First-principles data

According to rVV10, tetragonal As3 Bi1 Fe4 Li4 [P4mm, tetragonal] (spins antiparallel between neighbouring (100) planes) has a mean density of states in a window of roughly ±0.4 eV centred on E<sub>F</sub> of 0.526 states/eV per atom and a largest on-site spin moment of 1.404 μ_B.
According to DFT (PBEsol), hexagonal Co1 Rh1 [P-6m2, hexagonal] ((11-20) in-plane biaxial strain of +1.5%, no out-of-plane cell relaxation) has a calculated energy gap of 0.0 eV.
According to r²SCAN+rVV10, a sheet of GeSb2Se4 (+1.6% biaxial strain in its plane) (remark: doubtful) has an ionization energy of 5.1 eV.
At the PET-MAD-S 1.6 (machine-learned potential) level, rhombohedral Al1 Ga1 Sb2 [R3m, rhombohedral] (under biaxial strain of +1.5% in the (0001) plane) shows a strain energy per atom of 4.320 meV per atom and a mean in-plane stress σ<sub>∥</sub> (positive = tensile) of 1.553 GPa.
At the DFT (PBEsol) level, orthorhombic As1 B1 C2 [Pmm2, orthorhombic] shows a mean density of states in a window of roughly ±0.2 eV centred on E<sub>F</sub> of 0.020 states/eV per atom, an arithmetic mean of the Voigt and Reuss shear moduli of 206.1 GPa, a Hill-averaged Young's modulus of 476.1 GPa, a ν (Hill average) of 0.155, a Vickers hardness (empirical model) of 31.12 GPa and a polycrystalline longitudinal sound velocity of 10.09 km s⁻¹.
At the DFT (PBE) level, CrWB2 [Amm2] (+2.4% biaxial strain in the (100) plane) shows a calculated energy gap of 0.0 eV.
At the DFT (PBEsol) level, Au2SnPSb [Amm2] shows a mean density of states in a window of roughly ±0.2 eV centred on E<sub>F</sub> of 0.315 states/eV per atom.
At the DFT (PBEsol) level, BiRuO3 [R3c] (-1.5% uniaxial strain along [0001]) shows a mean density of states in a window of roughly ±0.2 eV centred on E<sub>F</sub> of 0.663 states/eV per atom.
At the DFT (PBEsol) level, orthorhombic As1 Nb1 O4 [Cmmm, orthorhombic] shows a volume of 12 Å^3/atom.
According to PBEsol+D3, orthorhombic Ga2 Ge1 Mg1 N4 [Pmm2, orthorhombic] has a volume of 12 Å^3/atom.
At the DFT (PBEsol) level, TaNb2P3 [Cmmm] shows a formation enthalpy of -0.7 eV atom⁻¹.
According to MACE-MPA-0 (machine-learned potential), TiNbRuAl [F-43m] (at 7.5 GPa) has a volume of 15 Å^3/atom.
According to PBE+D3, rock-salt AlN (uniaxial strain ε = +1% along [111]) has a volume of 8 Å^3/atom. When unstrained AlN (P63mc) is measured, the volume is 10.43 Å³/atom (diffraction).
At the MACE-MPA-0+D3(BJ) (machine-learned potential) level, SrLaZnTaO6 [F-43m] shows a volume of 13 Å^3/atom.
According to DFT (PBE), a two-dimensional (2D) nanosheet of Pt1 S4 Zr1 (uniaxial strain of +1.6% parallel to the shortest primitive vector, no Poisson relaxation) has an average distance from each atom to its closest neighbor of 2.464 angstrom, a vertical height h between the lowest and highest atoms of 2.954 angstrom, a minimum distance from Zr to its nearest neighbors of 2.578 angstrom and a maximum distance from Zr to its first-shell neighbors of 2.579 angstrom.
At the DFT (PBEsol) level, cubic Cu1 H3 Pb1 [Pm-3m, cubic] shows a density ρ of 8.930 g/cm³, an average distance from each atom to its closest neighbor of 2.007 angstrom, a cell length a of 3.706 angstrom and a ⟨d⟩ from the Pb site to its 12 NNs of 2.621 angstrom.
At the r2SCAN meta-GGA level, cubic GeSe shows a volume of 22 Å^3/atom. In experiments on GeSe (Pnma), the volume is 22.57 Å³/atom (diffraction).
According to r2SCAN meta-GGA, a two-dimensional (2D) nanosheet of Mo1 Re1 S4 has a lowest ω<sub>opt</sub>(Γ) (< 0 if imaginary) of 121.7 cm^-1.
At the SCAN level, tetragonal perovskite SrRuO<sub>3</sub> [I4/mcm, tetragonal] (under biaxial strain of +1.5% in the (110) plane) shows a mean density of states in a window of roughly ±0.2 eV centred on E<sub>F</sub> of 0.258 states/eV per atom, a spin polarization near the Fermi level of -92.52 % and a largest on-site spin moment of 1.418 μ_B. Experimentally, SrRuO3 (Pnma) has an ordered moment of 1.4 μB (for Ru, at a low temperature, by neutron diffraction, on a powder).
At the PBE+U level, orthorhombic Co1 Cs1 Nb2 O7 [Pmc2<sub>1</sub>, orthorhombic] shows a magnetization M of 0.0 μB/atom.
According to DFT (PBEsol), GaAl2As3 [P3m1] has a K<sub>0</sub> of 72 GPa.
According to HSE06@PBE, defect chalcopyrite ZnGa2S4 [I-4] (-1% biaxial strain in the (001) plane) has a calculated energy gap of 3.5 eV.
According to DFT (PBEsol), RbH8InN4 [P4/n] has a density ρ of 2.811 g/cm³, an average distance from each atom to its closest neighbor of 1.245 angstrom, a cell length a of 7.590 angstrom, a length of lattice vector c of 5.422 angstrom and a ⟨d⟩ from the In site to its 4 NNs of 2.120 angstrom.
According to LAK, NbSi [Cmmm] has a mean density of states in a window of roughly ±0.2 eV centred on E<sub>F</sub> of 0.473 states/eV per atom and an avg. Fermi velocity v<sub>F</sub> of 8.045 10⁵ m/s.